DFT results

According to r²SCAN, TiGe (Imm2) (on the lattice of SnGe) has a total magnetic moment per atom of 0.73 μB per atom.
According to rVV10, SnZr2S2Se4 (P3m1, no. 156) (+1.2% strain applied along the [11-20] axis) has a lowest optical phonon frequency at Γ (imaginary shown as negative) of 21.16 cm-1.
At the r2SCAN+SOC level, La2AsTe (R3m, no. 160) shows an E_f of -1.84 eV atom⁻¹.
According to HSE06, Al4N3P (P3m1, no. 156) has a Debye characteristic temperature from elastic data of 775.4 K.
At the r²SCAN level, RuVF6 (R-3, no. 148) shows an E_f of -2.56 eV atom⁻¹.
According to GGA-PBEsol, chalcopyrite BeGeAs2 has a lowest optical phonon frequency at Γ (imaginary shown as negative) of 95.21 cm-1, a directionally averaged lattice thermal conductivity κL at 300 K of 40.63 W m-1 K-1, an in-plane (⊥ c) lattice thermal conductivity at 300 K of 40.58 W m-1 K-1, a phonon thermal conductivity along the c-axis at 300 K of 40.74 W m-1 K-1 and an average κL at 300 K (isotopically pure) of 42.49 W m-1 K-1.
At the PET-OMAD-S (machine-learned potential) level, LaRbSe2 (P-3m1, no. 164) shows a compression modulus of 30 GPa.
At the PET-OMAD-S (machine-learned potential) level, Ga2InP2Sb (Cm, no. 8) shows an E_f of -0.23 eV atom⁻¹.
At the GGA-PBEsol level, NiMg2N2 (C2/m, no. 12) (remark: without LO-TO splitting) shows a highest optical phonon frequency at Γ of 714 cm-1.
At the r²SCAN level, ZnPdRhIn (F-43m, no. 216) (remark: without LO-TO splitting) shows a highest optical phonon frequency at Γ of 189 cm-1.
At the r²SCAN level, ZnMg5O6 (P4/mmm, no. 123) (P = 1.5 GPa) shows a cell length a of 2.969 Å, a unit-cell parameter c of 12.59 Å, a ρ of 4.231 g/cm3, a ⟨dNN⟩ of 2.089 Å, a minimum first-shell coordination distance d_min of Zn of 2.100 Å and a largest Zn–ligand distance in the first coordination shell of 2.133 Å.
According to r²SCAN, YVO4 (yttrium orthovanadate) (I4_1/amd, no. 141) has a directionally averaged lattice thermal conductivity κL at 300 K of 9.334 W m-1 K-1, an in-plane (⊥ c) lattice thermal conductivity at 300 K of 8.216 W m-1 K-1, a phonon thermal conductivity along the c-axis at 300 K of 11.57 W m-1 K-1 and an average κL at 300 K (isotopically pure) of 9.345 W m-1 K-1. Experimentally, it has a thermal conductivity of 12.1 W/(m K) (along c, 295 K, quasi-one-dimensional flash method) and a thermal conductivity of 8.9 W/(m K) (in the basal plane, 295 K, quasi-one-dimensional flash method).
According to BEEF-vdW, MgC2 (P42/mnm) (remark: without LO-TO splitting) has a highest optical phonon frequency at Γ of 1929 cm-1.
According to r2SCAN-L, PdPt2Co (P4/mmm, no. 123) has a calculated VBM–CBM gap of 0.00 eV.
According to SevenNet-0 (machine-learned potential), Si6CSn2Ge3 (C2) (+1.6% biaxial strain in the (001) plane, other dimensions held) has a strain energy Es of 5.469 meV per atom and an average in-plane stress (σxx + σyy)/2 (tensile > 0) of 2.544 GPa.
At the GGA-PBEsol level, Mg3HgSe3Te (P3m1, no. 156) (+1.2% biaxial strain parallel to (11-20)) shows a lowest optical phonon frequency at Γ (imaginary shown as negative) of 22.92 cm-1.
According to PBEsol+U, zircon-type LuVO4 (I41/amd) has a calculated VBM–CBM gap of 3.14 eV. In experiments on LuVO4 (I41/amd), the optical gap is 3.76 eV (at an unstated temperature, by optical absorption, on a single crystal).
According to LDA, Rh2NiTi3 (P4/mmm, no. 123) has a N(E) within ~0.2 eV of EF of 1.250 states/eV per atom.
According to HSE06+D3(BJ), HgO (P3221) (+1.5% biaxial strain in the (11-20) plane) has a calculated direct gap Eg,dir of 2.917 eV, a strain energy Es of 1.480 meV per atom and an average in-plane stress (σxx + σyy)/2 (tensile > 0) of 0.958 GPa.
According to GGA-PBEsol, CaPdCuP2 (I-4m2) has a N(E) within ~0.2 eV of EF of 0.213 states/eV per atom, a G_VRH of 55.66 GPa, a VRH Young's modulus of 144.0 GPa, a C11 of 190.6 GPa, a C12 of 54.80 GPa and a C13 of 89.76 GPa.
According to GGA-PBEsol, Hg4Cd4S7Se (P3m1, no. 156) has an E_f of -0.41 eV atom⁻¹.
At the GGA-PBEsol level, B3N2P (I-4m2, no. 119) (P = 6 GPa) (remark: without LO-TO splitting) shows a highest optical phonon frequency at Γ of 1055 cm-1.
At the LDA level, Ga2Al3PAs4 (Imm2, no. 44) shows a cell volume per atom of 21.8 Å³ per atom.
According to r²SCAN, Be2Cs2Br5Cl (Cm, no. 8) has a ρ of 3.593 g/cm3, a ⟨dNN⟩ of 2.438 Å, a cell length a of 14.22 Å, a unit-cell edge length b of 7.554 Å, a unit-cell parameter c of 6.188 Å and a conventional unit-cell parameter β of 91.19 deg.
According to GGA-PBEsol, Pd4BaO8 (R-3m, no. 166) has a lowest optical phonon frequency at Γ (imaginary shown as negative) of -143.8 cm-1.
According to HSE06+D3(BJ), SnPt2S2Te2Se2 (Cm) (remark: doubtful: it relaxed to a cell whose proportions differ from the given one's by over 8%) has an E_f of -0.48 eV atom⁻¹.
According to HSE06, Mg2Ca2Sr2Sb3As (Cm, no. 8) has an average bond length from Sb to its 6 closest atoms of 3.128 Å.
According to r²SCAN, TiZrGe (P4/nmm, no. 129) has a cell length a of 3.831 Å, a unit-cell parameter c of 7.413 Å, a ρ of 6.463 g/cm3, a ⟨dNN⟩ of 2.742 Å and an average bond length from Ge to its 9 closest atoms of 2.768 Å.
According to HSE06, Mg2V2O7 (C2/m) (-1.5% biaxial strain in the (100) plane) has a calculated VBM–CBM gap of 4.14 eV.
According to PET-OMat-S (machine-learned potential), L12 SnPd3 (Pm-3m, no. 221) (+3.6% biaxial strain parallel to (001)) has a strain energy Es of 19.34 meV per atom and an average in-plane stress (σxx + σyy)/2 (tensile > 0) of 4.827 GPa.
According to OFR2, Zn2RuLa3 (P4/mmm, no. 123) (-1.6% biaxial strain parallel to (001)) has a N(E) within ~0.2 eV of EF of 0.999 states/eV per atom, a strain energy Es of 3.770 meV per atom and an average in-plane stress (σxx + σyy)/2 (tensile > 0) of -1.143 GPa.
According to GGA-PBEsol, CdB2PbO6 (R-3) has a lowest optical phonon frequency at Γ (imaginary shown as negative) of 112.4 cm-1, an orientationally averaged electronic relative permittivity εr,∞ of 4.642, a static refractive index n(0) averaged over directions of 2.155 and an extraordinary minus ordinary refractive index of -0.276.